Simulation summary

When ScGe2SbSe5 (space group P3m1) is calculated with DFT-HSE06, the theoretical lowest direct band-gap energy E_dir is 0.992 eV.
When α-CsCl is calculated with PBE0@PBE, the theoretical lowest direct band-gap energy E_dir is 7.077 eV. As measured, CsCl (Pm-3m) has a band gap of 8.3 eV.
We ran HSE06@PBE on β-Li₃PO₄ (space group Pmn2₁) (under uniaxial strain of +1.6% in the [001] direction) and found that its theoretical lowest direct band-gap energy E_dir is 7.713 eV. In experiments on unstrained Li3PO4 (Pnma), the optical gap is 8.37 eV (single crystal, 78 K, optical absorption edge at K = 100 cm-1).
We ran PBE+D3(BJ) on tetragonal SiS₂ (space group P4₂/nmc) and found that its theoretical lowest direct band-gap energy E_dir is 1.895 eV.
When a 2D form of MgI₂ is calculated with PBE+D3(BJ), the theoretical lowest direct band-gap energy E_dir is 4.115 eV.
When rhombohedral ordered Cd₀.₄Zn₀.₆S₀.₈Se₀.₂ (space group R3m) is calculated with HSEsol, the theoretical lowest direct band-gap energy E_dir is 1.735 eV.
We ran SCAN on rhombohedral LaLuAl₂O₆ (space group R32) and found that its theoretical lowest direct band-gap energy E_dir is 5.531 eV.
We ran LAK on trigonal TiO₂ (space group P3₂21) (biaxially strained by +1.6% in the (0001) plane) and found that its theoretical lowest direct band-gap energy E_dir is 4.033 eV. In the lab, unstrained TiO2 (anatase, I41/amd) shows a smallest direct gap of 3.98 eV (experiment quoted from earlier work).
When B1 MgTe (under uniaxial strain of -2% in the [111] direction) is calculated with HSE06@PBE, the theoretical lowest direct band-gap energy E_dir is 3.094 eV. As measured, unstrained MgTe (F-43m) has a band gap of 3.6 eV.
When trigonal LaYO₃ (space group P3̄m1) is calculated with GW (G0W0 from PBE), the theoretical lowest direct band-gap energy E_dir is 5.860 eV.
We ran HSE06@PBE on monoclinic ordered Sn₀.₅Si₀.₅O₂ (space group C2) (biaxially strained by +3% in the (100) plane) and found that its theoretical lowest direct band-gap energy E_dir is 3.959 eV.
We ran DFT-PBEsol on NaCuO (space group I4/mmm) (+1% biaxial strain in the (001) plane) and found that its theoretical lowest direct band-gap energy E_dir is 1.391 eV.
We ran HSE06@PBE on α-Li₂O and found that its theoretical lowest direct band-gap energy E_dir is 7.166 eV.
When MgCdZn2S4 (space group P3m1) is calculated with HSE06@PBE, the theoretical lowest direct band-gap energy E_dir is 2.898 eV.
We ran HSE03 on tetragonal Hf₂TiSiO₈ (space group I4̄m2) (under uniaxial strain of -1.2% in the [110] direction) and found that its theoretical lowest direct band-gap energy E_dir is 5.263 eV.
When trigonal TiSiO₄ (space group P3̄m1) is calculated with PBE+U, the theoretical lowest direct band-gap energy E_dir is 3.658 eV.